Computed values

## tetragonal Tm₂GdMn₆Ge₆ (I4/mmm)
PBE+U results
cell length a: 3.930 angstrom
c-axis lattice parameter: 32.49 angstrom

## rhombohedral ordered Ta₀.₄Nb₀.₆C (R3̄m)
PBE results
average volume per atom: 11.3 A^3/atom

## α-PbO2-type TiO₂, +1.6% strain along the [001] axis, no transverse cell relaxation
optB88-vdW results
remark: doubtful: the differences between the cells may be largely numerical noise or rounding
electron effective mass m*: 1.99 m_e
measured: unstrained TiO2 (anatase, I41/amd): electron mass 1 m_e (single crystal)

## cubic Ni₃Au (Fm3̄m)
r2SCAN+rVV10 results
N(E) within ~0.2 eV of EF: 1.038 states/eV per atom
mean magnitude of the group velocity on the Fermi surface: 3.087 10⁵ m/s
spin polarisation of the electronic states near the Fermi level: -69.17 %
maximum local spin moment: 0.716 μ_B

## tetragonal ZrGeO₄ (P4̄2₁m)
PBEsol results
remark: without LO-TO splitting
ω_max(Γ): 790 cm⁻¹
measured: ZrGeO4 (I41/a): highest zone-centre phonon 802 cm⁻¹ (powder, Raman spectroscopy)

## D022 NbAl₃, [110], [001] shear strain component = +2.25%
AM05 results
lowest q = 0 optical phonon frequency ν_opt (minus sign if imaginary): 176.6 cm⁻¹

## BN, two-dimensional crystal
PBEsol results
cell length a: 2.504 angstrom
mean nearest-neighbour (NN) spacing: 1.446 angstrom
height difference Δz between the highest and lowest atoms: 0.000 angstrom

## tetragonal Ti₂MnFe (P4/mmm)
LDA results
average volume per atom: 12.2 A^3/atom

## trigonal Zn₆S₃SeTe₂ (P3m1), (0001) plane strained biaxially by +0.8%
PBEsol results
average volume per atom: 22.8 A^3/atom

## monoclinic CuZr (Cm), +3% biaxial strain parallel to (010), zero out-of-plane strain
revPBE results
N(E) within ~0.2 eV of EF: 1.040 states/eV per atom

## α-B, uniaxially strained by +1.5% along [11̄00]
LDA results
calculated electronic band gap: 1.45 eV
measured: unstrained B (β-rhombohedral, R-3m): band gap 1.5 eV (approximate)

## Pb3HfSn2O9 (P4/mmm)
SevenNet-l3i5 (machine-learned potential) results
lowest q = 0 optical phonon frequency ν_opt (minus sign if imaginary): -103.4 cm⁻¹

## monoclinic Ni₃Fe₄ (C2/m)
LDA results
N(E) within ~0.2 eV of EF: 1.289 states/eV per atom
spin polarisation of the electronic states near the Fermi level: -25.60 %
maximum local spin moment: 2.350 μ_B

## orthorhombic AlNbO₄ (Cmmm)
SevenNet-l3i5 (machine-learned potential) results
average volume per atom: 10.7 A^3/atom

## Ga4AlN5 (R3m)
SevenNet-0+D3(BJ) (machine-learned potential) results
average volume per atom: 11.3 A^3/atom

## orthorhombic Cu₆GeGa (Pmm2)
PBE results
N(E) within ~0.2 eV of EF: 0.277 states/eV per atom

## rhombohedral Li₂CdZnP₂ (R3m), uniaxially strained by -1.5% along [11̄00]
PBE results
cell length a: 4.158 angstrom
c-axis lattice parameter: 20.70 angstrom
mass density: 4.038 g/cm^3
mean nearest-neighbour (NN) spacing: 2.513 angstrom
shortest Li–X distance (X in the first shell): 2.493 angstrom
longest Li–neighbour distance in the first coordination sphere: 2.983 angstrom

## monoclinic ordered CdTe₀.₅Se₀.₅ (Cm)
PBE results
electron effective mass m*: 0.05 m_e

## trigonal Ga₃PAs₂ (P3m1), (0001) plane strained biaxially by +0.5%
GFN1-xTB (tight binding) results
elastic strain energy: 0.479 meV/atom
mean in-plane stress (negative in compression): 0.618 GPa

## CoFe (R-3m)
r²SCAN results
remark: doubtful: it includes the strain energy of another functional's geometry
structural energy difference relative to the P21/m form: 141.2 meV/atom

## monoclinic ordered Sn₀.₅Si₀.₅O₂ (C2)
MACE-MPA-0+D3(BJ) (machine-learned potential) results
heat of formation: -2.22 eV atom⁻¹

## B27 FeB, (001) plane strained biaxially by +2%
PBEsol results
N(E) within ~0.2 eV of EF: 0.817 states/eV per atom
spin polarisation of the electronic states near the Fermi level: -70.76 %
maximum local spin moment: 1.255 μ_B
measured: unstrained FeB (Pnma): ordered moment 1.1 μB (for Fe, 4 K, magnetisation)

## cubic CdInGe (F4̄3m)
r²SCAN results
average volume per atom: 25.1 A^3/atom

## orthorhombic TaW₃N₄ (Amm2), (001) plane strained biaxially by -1%
PET-OMAD-S (machine-learned potential) results
elastic strain energy: 4.122 meV/atom
mean in-plane stress (negative in compression): -6.420 GPa